Simulation summary

We ran rev-vdW-DF2 on Nb2CSe2 (space group R-3m) (ε_biax = +2% in the (0001) plane) and found that its volume is 18 Å³/atom.

When intermetallic NiPtCu12 (space group P-1) is calculated with GFN1-xTB (tight binding), the volume is 14 Å³/atom.

When ordered Cd0.25Mg0.75S0.625Te0.375 (space group P3m1) (ε_biax = -1% in the (0001) plane) is calculated with HSE06 hybrid DFT, the volume is 27 Å³/atom.

We ran DFT (PBEsol) on intermetallic ScMnPb (space group P4/nmm) and found that its volume is 20 Å³/atom.

We ran DFT (PBEsol) on NiIrGe2 (space group P21/m) and found that its volume is 14 Å³/atom.

When InBSb2 (space group R3m) is calculated with DFT (PBEsol), the volume is 25 Å³/atom.

When N (space group Pa-3) is calculated with DFT-LDA, the volume is 18 Å³/atom.

We ran EAM (force field) on intermetallic Fe2Co4Pd (space group R3m) and found that its volume is 12 Å³/atom.

We ran revTPSS on the strontium lead selenide SrPb2Se3 (space group Immm) and found that its volume is 30 Å³/atom.

We ran r2SCAN meta-GGA on the scandium antimonide Sc2Sb (space group P4/nmm) and found that its volume is 23 Å³/atom. In experiments on it, the volume is 23.09 Å³/atom (293 K, diffraction).

We ran r2SCAN meta-GGA on intermetallic ZrScGa4 (space group P6/mmm) and found that its volume is 17 Å³/atom.

When monteponite (cadmium oxide) is calculated with r2SCAN meta-GGA, the volume is 13 Å³/atom. In experiments on it, the volume is 12.94 Å³/atom (diffraction).

When Hf6NiPt (space group Pm-3) is calculated with r2SCAN meta-GGA, the volume is 19 Å³/atom.

We ran PET-OMat-S (machine-learned potential) on the magnesium lead sulfide MgPb3S4 (space group C2/m) (ε_biax = +1% in the (001) plane) and found that its volume is 25 Å³/atom.

When AlB2 (aluminum diboride) (space group P6/mmm) (+1% [1-100] uniaxial strain) is calculated with MS1, the volume is 9 Å³/atom.

We ran SevenNet-l3i5 (machine-learned potential) on Ni2VTaO6 (space group R3) and found that its volume is 11 Å³/atom.

When TaNb2BiO10 (space group Cm) (at 8 GPa) is calculated with SevenNet-0 (machine-learned potential), the volume is 13 Å³/atom.

When MnTiF6 (manganese hexafluorotitanate) (space group R-3) is calculated with DFT (PBEsol), the volume is 14 Å³/atom.

When MoReS2Te2 (space group Imm2) (ε_biax = +1.6% in the (001) plane) is calculated with r2SCAN meta-GGA, the volume is 22 Å³/atom.

We ran r2SCAN meta-GGA on intermetallic Mo4Ru3Co (space group I4/mmm) and found that its volume is 14 Å³/atom.

When the hafnium zirconium platinum sulfide HfZrPtS6 (space group Cm) is calculated with r2SCAN+rVV10, the volume is 21 Å³/atom.

We ran PET-MAD-S 1.6 (machine-learned potential) on Ga6P3AsSb2 (space group P3m1) and found that its volume is 23 Å³/atom.

We ran DFT (PBEsol) on ZrHfO4 (space group R-3m) and found that its volume is 11 Å³/atom.

When the cadmium indium nitride CdInN (space group P4/nmm) is calculated with r2SCAN+rVV10, the volume is 17 Å³/atom.

We ran SG4 on Li2ZnBr2I2 (space group P1) (+2% uniaxial strain along [010]) and found that its volume is 31 Å³/atom.

We ran DFT (PBEsol) on the strontium calcium thallium oxide SrCa2Tl4O9 (space group R32) and found that its volume is 15 Å³/atom.

When C4H10Te (space group P1) is calculated with rVV10, the volume is 10 Å³/atom.

When intermetallic ZrIr2Au (space group P4/mmm) (-1% [001] uniaxial strain) is calculated with DFT (PBEsol), the volume is 16 Å³/atom.

We ran HSE06 hybrid DFT on cesium sodium scandium chloride double perovskite (space group Fm-3m) (ε_biax = -1% in the (001) plane) and found that its volume is 29 Å³/atom.

We ran optPBE-vdW on Mn2N (space group Pbcn) (spins alternating (100) planes) and found that its volume is 9 Å³/atom.

We ran SevenNet-l3i5 (machine-learned potential) on intermetallic Pt7Ir (space group Fm-3m) and found that its volume is 16 Å³/atom.

When L12 TiPd3 (-2.4% [111] uniaxial strain) is calculated with DFT (PBEsol), the volume is 14 Å³/atom. In the lab, unstrained TiPd3 (Pm-3m) shows a volume of 13.94 Å³/atom (diffraction).